Zr2GaC (R-3m) by LAK => electronic density of states near the Fermi level (within about 0.2 eV) 0.292 states/eV per atom, average band velocity magnitude at E_F 6.012 10⁵ m/s
Mn4GaAl (Cmmm, orthorhombic), biaxially strained by -3.6% in the (001) plane by HSE06 hybrid DFT => volume 11 Å³ per atom
NiWP2 (P63/mmc, hexagonal) by DFT (PBEsol) => electrical resistivity at 300 K 21 μΩ-cm
YTi2Al4 (I4/mmm, tetragonal) by MACE-MPA-0 (machine-learned potential) => volume 18 Å³ per atom
Sn2Cd2Se3Te (Pm, monoclinic) by SevenNet-l3i5 (machine-learned potential) (remark: doubtful: it relaxed to a cell whose proportions differ from the given one's by over 8%; without LO-TO splitting) => highest phonon wavenumber at q = 0 (without LO–TO splitting) 141 1/cm
SrTa2S5O (Cm, monoclinic), -1% axial strain in the [001] direction by DFT (PBEsol) => volume 21 Å³ per atom
Au2SnSb (R3m) by MACE-MPA-0 (machine-learned potential) => volume 25 Å³ per atom
AlGa2P2Sb (Cm, monoclinic), biaxially strained by +2% in the (100) plane by r2SCAN meta-GGA => lowest q = 0 optical phonon frequency ν_opt (minus sign if imaginary) 80.28 1/cm
KHClI (Pm, monoclinic), external pressure of 4 GPa by r2SCAN meta-GGA => computed min. direct gap 4.173 eV
delafossite copper(I) gallium oxide (R-3m, rhombohedral), external pressure of 2.5 GPa by PET-OMat-S+D3(BJ) (machine-learned potential) => volume 11 Å³ per atom [measured: CuGaO2 (R-3m) at ambient pressure: volume = 11.32 Å³/atom (diffraction)]
Sc5Ga3N8 (Pmmm, orthorhombic) by HSE06 hybrid DFT => crystal density 5.313 g/cm^3, ⟨d_NN⟩ 2.163 angstrom, a 3.110 angstrom, lattice constant b 6.196 angstrom, c lattice constant 8.855 angstrom, mean distance between the gallium site and the 6 closest atoms 2.190 angstrom
Mg6CdO7 (R-3m), on the lattice of Mg6ZnO7 by DFT (PBEsol) => computed energy band gap 2.8 eV
Ca4AsTe2Cl (I4/mmm, tetragonal) by r2SCAN meta-GGA => crystal density 3.634 g/cm^3, ⟨d_NN⟩ 2.990 angstrom, a 6.129 angstrom, c lattice constant 12.79 angstrom, mean distance between the tellurium site and the 6 closest atoms 3.122 angstrom
nickel phosphorus triselenide (C2/m, monoclinic), biaxially strained by +1.2% in the (001) plane by r2SCAN+rVV10 (remark: not the ground state) => lowest q = 0 optical phonon frequency ν_opt (minus sign if imaginary) 78.16 1/cm
lutetium disilicate (C2/m, monoclinic), biaxially strained by +3% in the (100) plane by mTASK => computed energy band gap 7.9 eV [measured: unstrained Lu2Si2O7 (C2/m): optical gap = 7.15 eV (10 K, exciton peak in synchrotron VUV luminescence excitation)]
HfTa3Pt8 (Immm) by DFT (PBEsol) => v_t (polycrystal) 2.060 km/s, Θ_D (elastic) 273.1 K
Sr2PtZnN (P4/mmm) by rev-vdW-DF2 => E_f -0.5 eV atom⁻¹
SrGaN (P4/nmm, tetragonal), -3% axial strain in the [100] direction by HSE06 hybrid DFT (remark: without LO-TO splitting) => highest phonon wavenumber at q = 0 (without LO–TO splitting) 717 1/cm
sphalerite (zinc monosulfide) by PET-OMat-S (machine-learned potential) => volume 20 Å³ per atom [measured: volume = 19.84 Å³/atom (diffraction)]
ZrRh2Ga (I4/mmm, tetragonal) by LAK => computed energy band gap 0.0 eV
InGaAlBN4 (I-4, tetragonal) by HISS => computed energy band gap 4.2 eV
PbMgCd2Zn2Se6 (Cm, monoclinic) by HSE06 hybrid DFT => computed energy band gap 2.1 eV
TaNbAsP (Pmm2, orthorhombic), -3% (001) biaxial strain, out-of-plane dimension fixed by HSE06 hybrid DFT => computed energy band gap 0.0 eV
SnSi3O8 (P-4, tetragonal) by r2SCAN meta-GGA => average electron effective mass 0.75 m_e
Sn2GeSe2S (Cm, monoclinic) by HSE03 => computed energy band gap 0.3 eV
Zn7STe6 (R-3m, rhombohedral) by optB88-vdW (remark: doubtful: it includes the strain energy of another functional's geometry) => E_f -0.2 eV atom⁻¹
ScZnInO4 (Imma, orthorhombic) by evGW0@r2SCAN => computed min. direct gap 4.420 eV
InGa4P3Sb2 (R3m, rhombohedral), biaxially strained by +3% in the (0001) plane by SG4 (remark: doubtful: differences from other cells or methods may come from unequal k-meshes, smearings or other settings; without LO-TO splitting) => highest phonon wavenumber at q = 0 (without LO–TO splitting) 348 1/cm
LaCu4Pd (F-43m, cubic) by r2SCAN meta-GGA => volume 15 Å³ per atom
Cu2Ga3 (P-3m1, trigonal), +1.5% axial strain in the [0001] direction by MGGAC => electronic density of states near the Fermi level (within about 0.2 eV) 0.341 states/eV per atom
PdInSn (P42/mmc, tetragonal) by r2SCAN meta-GGA => computed energy band gap 0.0 eV
2H-WSe2 (P63/mmc), +5.4% shear strain between [11-20] and [0001] by HSE12 => computed energy band gap 1.7 eV [measured: WSe2 (P63/mmc): band gap = 1.2 eV (n-type)]